According to PBE, YCu$_2$ (Imma, no. 74) has a K$_0$ of 81 GPa.

According to LDA, alpha-quartz-type GaAsO$_4$ has a K$_0$ of 38 GPa.

At the BLYP, Reuss's bound, as under hydrostatic pressure level, zircon-type CeVO$_4$ shows a K$_0$ of 84 GPa. As measured, CeVO4 (I41/amd) has a bulk modulus of 112 GPa (powder, high-pressure XRD).

At the SCAN level, ZnTe (F$\bar{4}$3m, no. 216) shows a K$_0$ of 49 GPa. Experimentally, it has a bulk modulus of 51 GPa (zincblende).

According to MS2, cubic perovskite BaZrO$_3$ has a K$_0$ of 162 GPa.

At the r2SCAN+rVV10 level, hematite (Fe$_2$O$_3$) shows a K$_0$ of 215 GPa. In experiments on it, the bulk modulus is 206.6 GPa (adiabatic).

At the r2SCAN+U, Reuss's bound at 300 K level, rutile CoF$_2$ shows a K$_0$ of 109 GPa. As measured, it has a bulk modulus of 102 GPa.

At the PBEsol, Reuss's bound at 300 K, on the crystal relaxed again in that level, C16 Zr$_2$Ni (I4/mcm, no. 140) shows a K$_0$ of 124 GPa. Experimentally, it has a bulk modulus of 119 GPa (CuAl2 type (C16), extrapolated to 0 K).